cadmoselite (CdSe), ε_[0001] = +2%, uniaxial
functional: DFT (PBE)
total energy per atom referenced to zero strain: 2.007 meV per atom
uniaxial stress (tension positive): 1.117 GPa

CGe in P6_3/mmc, no. 194
functional: rSCAN
calculated direct gap Eg,dir: 0.844 eV

AlBNSb in P-6m2
functional: PBE+D3(BJ)
remark: doubtful; without LO-TO splitting
highest-frequency Γ mode without LO–TO splitting: 930 cm-1

rock salt BaTe, ε_[001] = +1.2%, uniaxial
functional: DFT (PBE)
total energy per atom referenced to zero strain: 1.207 meV per atom
uniaxial stress (tension positive): 0.715 GPa

K2Hg3Ge2S8 in C2
functional: DFT (PBEsol)
me*: 0.39 m₀

YGa2 in P6/mmm, -1.5% uniaxial strain along [0001]
functional: DFT (r2SCAN)
cell volume per atom: 20.6 Å3/atom
experimental value: unstrained YGa2 (P6/mmm): volume = 21.05 Å³/atom (diffraction)

rock salt AlAs
functional: DFT (PBE)
crystallographic density Dx: 4.526 g/cm3
average nearest-neighbor distance: 2.654 Å
cell length a: 5.308 Å
⟨dNN⟩ (Al site, 6-fold coordination): 2.654 Å
experimental value: AlAs (F-43m): density = 3.73 g/cm³ (300 K)

ordered AlAs0.5P0.5 in P-4m2, no. 115, ε_[001] = -1.5%, uniaxial
functional: GFN1-xTB (tight binding)
cell volume per atom: 21.4 Å3/atom